C2H6N6 (P21/c): calculated and measured properties

### Volume
| source | value | notes |
|---|---|---|
| lab | 8.79 Å³/atom | 93 K, diffraction |
| r²SCAN+rVV10 | 8.14 Å³/atom | calculated |